Computed values

| compound | space group | system | method | remark | result | expt. |
|---|---|---|---|---|---|---|
| ordered AlAs$_{0.5}$P$_{0.5}$ | P-4m2, no. 115 | - | DFT-PBEsol | - | average volume per atom 21.6 Å³ per atom | - |
| KAg$_{2}$AsO$_{4}$ (100) surface | I-42m, no. 121 | 5.9 Å film | DFT-r2SCAN | - | ionization potential 5.52 eV | - |
| rock-salt nickel(II) oxide | - | - | PET-OMAD-S (machine-learned potential) | - | average volume per atom 8.6 Å³ per atom | volume 9.11 Å³/atom (diffraction) |
| RuCuAl4 | P4/mmm | Zn substituting for Al, 3.12% Zn | optB88-vdW | - | electronic density of states near the Fermi level (within about 0.4 eV) 0.369 states/eV per atom | - |
| NaLuS$_{2}$ (sodium lutetium sulfide) | R-3m, no. 166 | - | DFT (LDA) | - | average volume per atom 20.3 Å³ per atom | volume 21.69 Å³/atom (300 K, diffraction) |
| ordered Sb$_{2}$Se$_{1.5}$Te$_{1.5}$ | P-1, no. 2 | neutral Te-on-Sb antisite defect (next to 4 Se and 2 Te), 30-atom cell | DFT-r2SCAN | - | calculated energy gap between occupied and unoccupied states 0.000 eV | - |
| Pt$_{2}$Rh | P-3m1, no. 164 | - | WC | - | electronic density of states near the Fermi level (within about 0.2 eV) 1.920 states/eV per atom; average Fermi velocity 3.498 10⁵ m/s | - |
| ordered Hf$_{0.25}$Zr$_{0.25}$Ti$_{0.5}$O$_{2}$ | Imm2, no. 44 | - | SCAN | - | calculated E$_{gap}$ 2.70 eV | - |
| KAgAlF$_{5}$ | Pmmm, no. 47 | - | PET-MAD-S 1.6+D3(BJ) (machine-learned potential) | - | max. Γ phonon freq. (computed cell) 653.8 cm^-1 | - |
| Bi2InSbTe6 | - | neutral Sb-on-Te antisite (next to 1 Bi and 2 In) in a sheet, 20-atom cell | DFT-PBE | - | CBM depth below vacuum 5.08 eV | - |
| InGaAl2N4 | I-4 | (100) surface, 11.5 Å film | rVV10 | - | CBM depth below vacuum 4.62 eV | - |
| ScTaO$_{4}$ (scandium tantalate) | C2/c, no. 15 | neutral Sc-site vacancy, 24-atom cell, from the pure elements | r2SCAN+rVV10 | doubtful: it includes the strain energy of another functional's geometry | E$_{form}$ 15.17 eV | - |
| Ge$_{11}$Si$_{3}$ | P1, no. 1 | neutral Ge self-interstitial, 42-atom cell | DFT-PBEsol | - | largest displacement of a host atom 0.213 Å | - |
| Sb$_{2}$Se$_{2}$Te | R3m, no. 160 | - | PBE+D2 | doubtful: it includes the strain energy of another functional's geometry | E$_{f}$ -0.23 eV per atom | - |
| ordered W$_{0.5}$Mo$_{0.5}$Se$_{2}$ | Pmmn, no. 59 | 2D form, 1 layer | DFT (LDA) | - | ionization potential 5.47 eV | - |
| ordered Zr$_{0.5}$Ti$_{0.5}$O$_{2}$ (010) surface | Pc, no. 7 | 14.9 Å film | DFT-PBEsol | - | ionization potential 7.17 eV | - |
| Fe$_{3}$Ge | - | film, in (111) orientation,, about 8 Å thick | DFT-PBEsol | - | unit-cell edge length a 5.087 Å; mean nearest-neighbour distance 2.497 Å; thickness between the outermost atoms 6.649 Å | - |
| In$_{3}$P$_{2}$As (010) surface | Imm2, no. 44 | 18.9 Å film | DFT-PBEsol | - | ionization potential 5.03 eV | - |
| CdZn2O3 | P3m1 | Ga substituting for Cd, 1 in 4 | PBE+D3 | - | calculated largest gap near E$_{F}$ 0.326 eV; calculated energy gap between occupied and unoccupied states 0.000 eV | - |
| SrZrNb2O8 | C2 | neutral Zr-on-Nb antisite (site 1 of 2), 24-atom cell | DFT-PBE | - | mean outward displacement of first-shell atoms from the defect site 0.131 Å; largest displacement of a host atom 0.153 Å | - |
| Sn2GeS2Se4 | - | sheet | DFT-HSE06 | doubtful | CBM depth below vacuum 5.15 eV | - |
| NbCo$_{2}$Ni | P4/mmm, no. 123 | Zr substitutional on Nb, 12.5% Zr | DFT-PBEsol | - | unit-cell edge length a 3.649 Å; unit-cell edge length c 3.524 Å; ⟨d⟩ from the doped site to its 12 NNs 2.588 Å; ΔV/V (per-atom volumes) 0.823 % | - |
| Hf2Se3S | P-3m1 | - | PBE+D3(BJ) | - | average volume per atom 23.6 Å³ per atom | - |
| ordered ZnS$_{0.2}$Se$_{0.6}$Te$_{0.2}$ (010) surface | Imm2, no. 44 | 4.0 Å film | DFT-PBEsol | - | ionization potential 5.31 eV | - |